PET-OMAD-S (machine-learned potential) gives orthorhombic Rb2PbTe2 [Ibam] a volume of 45.7 Å³ per atom.

GFN1-xTB (tight binding) predicts that WS2 [P-6m2] (remark: doubtful: it relaxed to a cell whose proportions differ from the given one's by over 8%) has a volume of 17.5 Å³ per atom. Measurements on WS2 (R3m) find a volume of 17.74 Å³/atom (diffraction).

hybrid DFT (HSE06) predicts that tetragonal CdB2O4 [I4/m] (-3.6% strain applied along the [001] axis) has a volume of 10.2 Å³ per atom.

rev-vdW-DF2 gives monoclinic CdClI [P2_1/m] a volume of 31.7 Å³ per atom.